Computed values

formula; symmetry; case; experimental value; method; remark; result
tetragonal Ba2Nd2Cu2Ti2O11; P4/mmm; -; -; r2SCAN; 4f levels left out; "theoretical least direct gap 1.19 eV; theoretical band gap with spin-orbit coupling 0.45 eV"
Cd2Sb2O7; Fd-3m; -; -; HSE06; -; "theoretical least direct gap 2.47 eV; theoretical band gap with spin-orbit coupling 2.33 eV; density 7.08 g/cm³; energy above competing phases -47 meV/atom"
lead-tin yellow type I (Pb2SnO4); P42/mbc; -; -; HSE06; -; "theoretical least direct gap 3.31 eV; theoretical band gap with spin-orbit coupling 3.08 eV"
monoclinic KBa2I5; P21/c; -; -; HSE06; -; theoretical least direct gap 4.64 eV
tetragonal HfZr3O8; I-42m; -; -; HSE06; -; theoretical least direct gap 5.88 eV
cubic In3AlAs4; P-43m; -; -; HSE06; -; theoretical least direct gap 1.03 eV
monoclinic BaMn2O4; P21/m; -; -; HSE06; -; theoretical least direct gap 3.12 eV
Sn2Sb2Te4S; P-3m1; -; -; HSE06; -; theoretical least direct gap 0.34 eV
trigonal SrInSnH; P3m1; -; -; HSE06; -; theoretical least direct gap 1.21 eV
rhombohedral NaBa3BiO6; R-3c; -; -; HSE06; -; "theoretical least direct gap 3.68 eV; theoretical band gap with spin-orbit coupling 3.53 eV"
monoclinic Mg2In2Te5; C2; spin-paired calculation; -; r2SCAN+rVV10; -; theoretical least direct gap 1.45 eV
tetragonal BaIn2Te4; I422; -; -; HSE06; -; "theoretical least direct gap 1.92 eV; theoretical band gap with spin-orbit coupling 1.29 eV"
orthorhombic Sn2O(CN2) (tin(II) oxide carbodiimide); Pccn; -; -; HSE06; -; "theoretical least direct gap 2.13 eV; theoretical band gap with spin-orbit coupling 1.74 eV"
brannerite-type cadmium metavanadate; -; -; -; HSE06; -; "theoretical least direct gap 3.75 eV; theoretical band gap with spin-orbit coupling 3.68 eV"
rhombohedral Bi2GeSe4; R3m; -; -; HSE06; -; "theoretical least direct gap 0.43 eV; theoretical band gap with spin-orbit coupling 0.00 eV"
monoclinic Cu2HgSnTe3Se; Cm; -; -; HSE06; -; "theoretical least direct gap 0.31 eV; theoretical band gap with spin-orbit coupling 0.11 eV"
triclinic CuZr3(P2O7)4; P1; -; -; HSE06; -; theoretical least direct gap 0.77 eV
monoclinic MgZn2Te3; Cc; -; -; HSE06; -; "theoretical least direct gap 2.52 eV; theoretical band gap with spin-orbit coupling 2.22 eV"
wurtzite-derived Zn3MoN4; -; -; -; HSE06; -; "theoretical least direct gap 3.68 eV; density 5.93 g/cm³; energy above competing phases -69 meV/atom"
tetragonal SrNd2Al2O7; I4/mmm; -; -; HSE06; 4f levels left out; "theoretical least direct gap 5.13 eV; theoretical band gap with spin-orbit coupling 4.73 eV"
monoclinic FeO (iron monoxide); C2/c; -; FeO (Fm-3m): density = 5.8 g/cm³ (293 K); r2SCANh; -; "theoretical least direct gap 1.81 eV; density 5.95 g/cm³"
trigonal MgSb2O6 (magnesium antimonate); P-31m; -; MgSb2O6 (P42/mnm): optical gap = 4.3 eV (powder, optical); HSE06; -; theoretical least direct gap 4.33 eV
B1 lead monotelluride; -; -; smallest direct gap = 0.32 eV (rocksalt, 300 K, direct), band gap = 0.31 eV (cubic, 298 K), density = 8.16 g/cm³ (given as specific gravity); HSE06; -; "theoretical least direct gap 1.19 eV; theoretical band gap with spin-orbit coupling 0.23 eV; density 8.01 g/cm³; energy above competing phases -272 meV/atom"
wurtzite GaAs; P63mc; -; "GaAs (phase not stated): band gap = 1.4 eV (direct, absorption edge); GaAs (zincblende, F-43m): band gap = 1.42 eV (300 K, spectroscopic ellipsometry), density = 5.3 g/cm³ (300 K)"; HSE06+D3; -; "theoretical least direct gap 1.52 eV; theoretical band gap with spin-orbit coupling 1.39 eV; density 5.44 g/cm³; energy above competing phases 13 meV/atom"
chalcopyrite MgSnP2; -; -; -; r2SCAN+rVV10; -; theoretical least direct gap 1.78 eV
orthorhombic InGaSnO5; Pnma; -; -; HSE06; -; "theoretical least direct gap 3.17 eV; density 6.15 g/cm³; energy above competing phases 102 meV/atom"
Cu2ZnSiTe4; I-4; -; Cu2ZnSiTe4 (stannite, I-42m): band gap = 1.47 eV (300 K, direct); r2SCAN; -; theoretical least direct gap 0.88 eV
orthorhombic BiCd2VO6; Cmc21; -; band gap = 2.78 eV (powder, 295 K, diffuse reflectance); HSE06; -; theoretical least direct gap 3.56 eV
orthorhombic KLaSi(CN2)4; P21212; -; -; HSE06; -; "theoretical least direct gap 5.35 eV; theoretical band gap with spin-orbit coupling 5.29 eV"
orthorhombic ZnSiAsP; I212121; -; -; HSE06; -; "theoretical least direct gap 1.85 eV; theoretical band gap with spin-orbit coupling 1.75 eV"
tetragonal CuAlGeSe4; I-4; -; CuAlGeSe4 (tetragonal): band gap = 2.25 eV; HSE06; -; "theoretical least direct gap 2.09 eV; theoretical band gap with spin-orbit coupling 1.95 eV"
rhombohedral Sc6WO12; R-3; -; -; HSE06; -; "theoretical least direct gap 4.93 eV; density 5.00 g/cm³; energy above competing phases 5 meV/atom"